Formula	Space group	Case	Method	Remark	Result	experiment
SrPb3S2Se2	R-3m	-	PET-OMAD-S (machine-learned potential)	-	C44 41.78 GPa	-
Mn2SeTe	P-4m2	-	LAK	not the ground state	calculated energy gap 0.76 eV	Mn2SeTe (alloy, P63mc): band gap 2.7 eV (film, UV-visible optical transmission)
CaF2-type cobalt disilicide	-	-	PBE	-	atomic volume 12.9 Å³ per atom	volume 12.87 Å³/atom (diffraction)
YBi2	Cmce	-	revPBE	doubtful: it includes the strain energy of another functional's geometry	formation energy from the elements -0.53 eV per atom	-
WMoO6	Pmm2	-4.5% biaxial strain in the (001) plane, other dimensions held	LDA	-	E_strain 98.62 meV atom⁻¹; mean biaxial stress (tension positive) -26.59 GPa	-
RbCd4VO7	P63mc	-	PBE+U	-	net spin moment 0.00 Bohr magnetons per atom	-
TiTaRu2	P4/mmm	-	PBEsol	-	atomic volume 14.8 Å³ per atom	-
W3Al	Immm	+1.2% uniaxial deformation along [001]	PBE	-	longest Al–neighbour distance in the first coordination sphere 3.186 angstrom; mean transverse normal strain -0.374 %	-
MoSe2	-	sheet	PBE	without LO-TO splitting	ω_max(Γ) 343 cm⁻¹	-
Os2FeSn	Fm-3m	-	PBEsol	-	Debye temperature from elastic constants 335.9 K	-
CsRbF2	P4/mmm	-	PBEsol	-	atomic volume 24.5 Å³ per atom	-
Hf2ZrTiO8	Cmm2	-2% uniaxial deformation along [100]	PET-MAD-S 1.6 (machine-learned potential)	-	E_strain 6.015 meV atom⁻¹; uniaxial stress (tension positive) -8.082 GPa	-